Computed values

[HSE06] K2CuNbS4 (C2, #5): theoretical lowest direct bandgap = 3.00 eV
[HSE06] KPO2Br2 (C2/c, #15): theoretical lowest direct bandgap = 4.92 eV
[HSE06] Rb2NaErF6 (Fm-3m, #225) (remark: 4f levels left out): theoretical lowest direct bandgap = 8.89 eV
[HSE06] Nb2Pt2GaAl (P-4m2, #115): theoretical lowest direct bandgap = 0.74 eV, crystal density = 10.25 g/cc, decomposition energy (negative if stable) = 39 meV per atom
[HSE06] KGaSe2 (I4/mcm, #140): theoretical lowest direct bandgap = 3.28 eV
[r²SCAN] lithium zinc germanate (Pmn21, #31): theoretical lowest direct bandgap = 3.83 eV
[HSE06] K2Sn2BiAs (Pmc21, #26): theoretical lowest direct bandgap = 0.55 eV, crystal density = 4.71 g/cc
[HSE06] HfPtSn (F-43m): theoretical lowest direct bandgap = 2.47 eV
[HSE06] barium zincate (Cmcm, #63): theoretical lowest direct bandgap = 2.86 eV
[HSE06] Bi2SnSe4 (R-3m, #166): theoretical lowest direct bandgap = 0.74 eV
[HSE06+D3] Bi2GeTe4 (R-3m, #166): theoretical lowest direct bandgap = 0.69 eV, crystal density = 7.86 g/cc, decomposition energy (negative if stable) = 6 meV per atom [experimental value: band gap = 0.18 eV, density = 7.54 g/cm³ (hexagonal, experimental density)]
[HSE06] 2H-gallium(II) sulfide: theoretical lowest direct bandgap = 2.76 eV [experimental value: smallest direct gap = 3.05 eV (hexagonal)]
[HSE06] bismuth sulfobromide (Pnma, #62): theoretical lowest direct bandgap = 2.68 eV [experimental value: BiSBr (Pnma): smallest direct gap = 2.03 eV (film, photothermal deflection spectroscopy)]
[HSE06] γ-stannous fluoride: theoretical lowest direct bandgap = 4.91 eV
[HSE06] KLi2Br3 (Cmc21, #36): theoretical lowest direct bandgap = 5.59 eV
[r2SCAN+U] lithium orthoniobate (P2/c, #13), no spin: theoretical lowest direct bandgap = 4.47 eV